| formula | symmetry | system | method | result | measured |
|---|---|---|---|---|---|
| PdTe2 | P-3m1 | at 8 GPa | r²SCAN | electronic density of states near the Fermi level (within about 0.2 eV) 0.427 states/eV per atom; mean Fermi speed 7.558 10⁵ m/s; melting temperature T_m 1234 K | PdTe2 (P-3m1) at ambient pressure: melting point 1025 K |
| WZrSe3Te | P3m1 | - | rev-vdW-DF2 | electronic density of states near the Fermi level (within about 0.2 eV) 0.275 states/eV per atom | - |